Calculated properties

crystal; space group; system; theory; remark; result; experimental value
Nb3Ir; Pm-3n; -; PET-MAD-S 1.6 (machine-learned potential); -; lowest optical phonon frequency at Γ (imaginary shown as negative) 89.41 cm⁻¹; -
Sr2In2AlPb; P3m1; -; DFT (PBE); -; "D_calc 5.745 g cm⁻³; ⟨d_NN⟩ 3.103 Å; lattice parameter along the a axis 4.977 Å; mean bond length between the Al site and its 3 nearest neighbours 2.901 Å"; -
trigonal Se; P3121; -; PET-OMat-S (machine-learned potential); -; V/N 31.0 Å^3/atom; volume = 27.26 Å³/atom (diffraction)
HfSi4CGe4; R3m; -; LAK; doubtful: it includes the strain energy of another functional's geometry; ΔH_f 0.45 eV per atom; -
MgFeO2; P4/mmm; -; DFT (PBEsol); doubtful: it includes the strain energy of another functional's geometry; ΔH_f -1.66 eV per atom; -
SrPb; Cmcm; -; DFT (PBE); -; "D_calc 6.541 g cm⁻³; ⟨d_NN⟩ 3.326 Å; lattice parameter along the a axis 5.131 Å; unit-cell parameter b 12.41 Å; lattice constant c 4.703 Å; mean bond length between the Pb site and its 2 nearest neighbours 3.154 Å"; a = 5.018, b = 12.23, c = 4.648 Å (diffraction, on the paper's own axes)
wurtzite InAs; P63mc; +1.2% biaxial strain in the (11-20) plane; GFN1-xTB (tight binding); -; "strain energy 1.861 meV per atom; mean biaxial stress (tension positive) 0.901 GPa"; -
TiHfSi2; Pmm2; on the lattice of TiTaSi2; DFT (PBE); -; "DOS within ~0.2 eV of E_F 0.543 states/eV per atom; avg. Fermi velocity v_F 4.172 10⁵ m/s"; -
InP3O9; Cc; -1.5% biaxial strain in the (001) plane, other dimensions held; r2SCAN meta-GGA; -; "strain energy 3.553 meV per atom; mean biaxial stress (tension positive) -2.345 GPa"; -
In5GaSe6; -; two-dimensional (2D) nanosheet; PBE+rVV10L; doubtful; electron affinity χ 4.24 eV; -
alpha-SnO; -; -; PBE+D3; -; V/N 18.4 Å^3/atom; volume = 17.46 Å³/atom (diffraction)
Sn3PbO4; -; sheet, +1.6% uniaxial strain in its plane, at right angles to a shortest lattice vector; DFT (PBEsol); -; "⟨d_NN⟩ 2.228 Å; vertical distance between the top and bottom atoms 2.418 Å; shortest Pb–X distance (X in the first shell) 2.334 Å; d_max from Pb to its first coordination shell 2.334 Å; transverse in-plane strain ε_trans 0.005 %"; -